Calculated properties

Task: estimate the r2SCAN meta-GGA result for As2O5 (space group P212121).
Answer: computed band gap 2.46 eV

Q: What does HSE06 hybrid DFT give for gallium nitride (GaN)?
A: The computed band gap is 3.17 eV.
In the lab, it shows a band gap of 3.36 eV (hexagonal, 300 K).

Task: estimate the r²SCANh result for MgIn2S4 (space group Imma).
Answer: computed band gap 2.13 eV

Q: What does B3LYP give for cesium chromate (Cs2CrO4) (space group #62)?
A: The computed band gap is 4.99 eV.

Q: What does HSE06 with spin-orbit coupling give for silver phosphate (Ag3PO4) (space group #218) (r²SCAN-relaxed geometry)?
A: The computed band gap is 1.76 eV.

Q: What does r²SCANh give for marcasite-type osmium diantimonide?
A: The computed band gap is 0.92 eV.
Measurements on it find a band gap of 0.2 eV.

Task: estimate the r²SCANh result for Pr2Te4O11 (space group C2/c) (on the r2SCAN structure) (remark: 4f levels left out).
Answer: computed band gap 4.57 eV

Task: estimate the DD-RSH-CAM with spin-orbit coupling result for Tl2TeI6 (space group #14) (based on the r²SCAN-rVV10 crystal structure).
Answer: computed band gap 2.16 eV
In experiments on it, the optical gap is 1.47 eV (optical).

Task: estimate the HSEsol result for terbium orthoferrite (TbFeO3) (space group #62) (remark: 4f levels left out).
Answer: computed band gap 3.51 eV

Task: estimate the CAM-B3LYP result for Cs4Ge(P2Se6)2 (space group #29) (based on the r²SCAN-rVV10 crystal structure).
Answer: computed band gap 4.70 eV
Experiment gives Cs4Ge(P2Se6)2 (orthorhombic) a band gap of 2.0 eV.

Q: What does r²SCANh give for potassium ferrite (KFeO2) (space group #61)?
A: The computed band gap is 4.19 eV.

Task: estimate the DD-RSH-CAM result for holmium nitride (HoN) (space group #225) (r²SCAN-relaxed geometry) (remark: 4f levels left out).
Answer: computed band gap 0.83 eV
In experiments on HoN (Fm-3m), the smallest direct gap is 1.48 eV (film, optical spectroscopy).

Task: estimate the DD-RSH-CAM with spin-orbit coupling result for marcasite FeTe2 (space group Pnnm) (on the r2SCAN structure).
Answer: computed band gap 0.84 eV
Measurements on FeTe2 (Pnnm) find a band gap of 0.92 eV (marcasite, polycrystal, thermal gap, from data above 600 K).

Task: estimate the HSE06+D3 result for pyrite-type manganese ditelluride (remark: D3 may have made this false).
Answer: computed band gap 0.38 eV

Task: estimate the DD-r²SCANH with spin-orbit coupling result for AgBiP2Se6 (space group #148) (based on the r²SCAN-rVV10 crystal structure).
Answer: computed band gap 1.75 eV
Measurements on AgBiP2Se6 (R-3) find a band gap of 1.44 eV (single crystal, optical transmission).

Task: estimate the r²SCAN+D4 result for Ca2AlTaO6 (space group P21/c).
Answer: computed band gap 4.79 eV